Calculated properties

1. Bi1 Fe1 Mn1 O6 Sb1 in R3: PBEsol E<sub>f</sub> -1.38 eV/atom
2. C3 Mo1 W2 in Cm: PBEsol E<sub>f</sub> -0.23 eV/atom
3. Bi1 Sb5 Se3 Te6 in Cm, 2D form, 1 layer: PET-OMAD-S+D3(BJ) (machine-learned potential) E<sub>f</sub> -0.07 eV/atom
4. ZrSiO4 in I41/amd: r²SCAN E<sub>f</sub> -3.43 eV/atom [expt.: formation enthalpy -2033.4 kJ/mol (zircon, 298 K)]
5. MnP-type PtGe in Pnma: r²SCAN+rVV10 (remark: doubtful: it includes the strain energy of another functional's geometry) E<sub>f</sub> -0.49 eV/atom [expt.: formation enthalpy -91 kJ/mol (by direct synthesis calorimetry)]
6. Mg1 O6 Zn5 in P31m: MACE-MPA-0+D3(BJ) (machine-learned potential) E<sub>f</sub> -1.79 eV/atom
7. ordered Ge<sub>0.5</sub>Si<sub>2.5</sub>N<sub>4</sub> in Pm: MACE-MPA-0 (machine-learned potential) E<sub>f</sub> -0.98 eV/atom
8. ordered Sn<sub>0.5</sub>Ge<sub>0.5</sub>F<sub>2</sub> in P2<sub>1</sub>: rVV10 E<sub>f</sub> -2.33 eV/atom
9. LN in C2/c: PBEsol E<sub>f</sub> -2.59 eV/atom [expt.: LiNbO3 (rhombohedral, R3c): formation enthalpy -1342 kJ/mol (powder, 298 K, oxide melt solution calorimetry with thermochemical cycle)]
10. In2Ga2As3P in Pm: PBE+D3 E<sub>f</sub> -0.30 eV/atom
11. Al6 Cd1 In2 Sb3 Sr3 in P31m: PBE+rVV10L (remark: doubtful: it includes the strain energy of another functional's geometry) E<sub>f</sub> -0.16 eV/atom
12. VSn3S8 in P-3m1: PET-OMat-S (machine-learned potential) (remark: doubtful: it includes the strain energy of another functional's geometry) E<sub>f</sub> -0.42 eV/atom
13. Al2 N5 Ti3 in C2/m: LDA (remark: doubtful: it includes the strain energy of another functional's geometry) E<sub>f</sub> -2.12 eV/atom
14. Al1 C1 Si1 Ta1 in R3m: PET-OMat-S (machine-learned potential) E<sub>f</sub> -0.17 eV/atom
15. Ge3 Mg2 Sb1 Y4 in Amm2: r²SCAN+rVV10 (remark: doubtful: it includes the strain energy of another functional's geometry) E<sub>f</sub> -0.89 eV/atom
16. Al2 As5 Ga1 In2 in Pm: PET-MAD-S 1.6+D3(BJ) (machine-learned potential) E<sub>f</sub> -0.46 eV/atom
17. Co2 Fe1 Pt1 in C2/m: r²SCAN (remark: doubtful: it includes the strain energy of another functional's geometry) E<sub>f</sub> -0.04 eV/atom
18. Au1 Co1 Se4 in P2<sub>1</sub>/c: SevenNet-l3i5 (machine-learned potential) E<sub>f</sub> -0.11 eV/atom
19. Br2 I1 Tl3 in P-6m2: PBEsol E<sub>f</sub> -0.82 eV/atom
20. ordered Ta<sub>0.5</sub>Nb<sub>0.5</sub>N in P3m1: r²SCAN E<sub>f</sub> -1.31 eV/atom
21. Lu1 S4 Sc3 in Pm-3m: MACE-MPA-0 (machine-learned potential) E<sub>f</sub> -1.87 eV/atom
22. TaSTe in I-4m2: vdW-DF2 (remark: doubtful: it includes the strain energy of another functional's geometry) E<sub>f</sub> -0.58 eV/atom
23. Ge2 Sn1 in Imm2: PBE E<sub>f</sub> 0.03 eV/atom
24. Cd1 Hg5 S6 in P31m: PBEsol E<sub>f</sub> -0.25 eV/atom